DFT results

According to rev-vdW-DF2, rhombohedral ordered CGe₀.₅Si₀.₅ in R3m (-1% (0001) biaxial strain) has a calculated band gap E_g of 0.00 eV.
At the r²SCAN level, monoclinic Ni₄CuAgIn₆ in P2/m ([100] axis strained uniaxially by +2.4%) shows a calculated band gap E_g of 0.00 eV.
At the WC level, monoclinic PtCu₂ in C2/m (P = 16 GPa) shows a calculated band gap E_g of 0.00 eV.
At the r²SCAN-L level, tetragonal PtTi₄Al₅ in P4/m ([001] axis strained uniaxially by -1.2%) shows a calculated band gap E_g of 0.00 eV.
Measurements on PbSe0.5Te0.5 (alloy, Fm-3m) find a band gap of 0.3 eV (300 K, optical gap). At the B3LYP level, monoclinic ordered PbSe₀.₅Te₀.₅ in Cm shows a calculated band gap E_g of 1.34 eV.
At the r²SCAN level, triclinic ordered Pb₂Cu₂Te₀.₅S₀.₅Se₂ in P-1 (+2.4% biaxial strain parallel to (100), zero out-of-plane strain) shows a calculated band gap E_g of 0.33 eV.
At the AK13 level, monoclinic GaAlBAs₃ in Cm (at the lattice parameters of GaAlBP₃) shows a calculated band gap E_g of 1.32 eV.
According to GGA-PBEsol, tetragonal Li₂TlGaSe₄ in I-42m (sheared by +3% between the [001] and [110] axes) has a calculated band gap E_g of 0.69 eV.
According to r²SCAN+D3(BJ), triclinic C₁₈H₁₆Cl₂N₄Pd in P-1 (P = 0.5 GPa) has a calculated band gap E_g of 2.77 eV.
At the GGA-PBEsol level, tetragonal RbMnSb in P4/nmm (at the lattice parameters of RbMnBi) shows a calculated band gap E_g of 0.00 eV.
According to r²SCAN, trigonal MoW₂Se₄Te₂ in P3m1 has a calculated band gap E_g of 0.86 eV.
According to rMS-RPBEl, orthorhombic MnNi₅Ag₆ in Immm has a calculated band gap E_g of 0.00 eV.
At the GGA-PBEsol level, SbAlO3 in Cm shows a calculated band gap E_g of 2.25 eV.
At the HSE level, monoclinic ordered Cu₂GeTe₀.₅S₀.₅Se₂ in Cm (-3% (010) biaxial strain) shows a calculated band gap E_g of 1.01 eV.
According to r²SCAN+SOC, orthorhombic HfZr₂CoNi₂Al₃ in Amm2 (+1% (001) biaxial strain) has a calculated band gap E_g of 0.00 eV.
At the HSE06+D3(BJ) level, trigonal Zr₃S₄Te₂ in P-3m1 shows a calculated band gap E_g of 0.00 eV.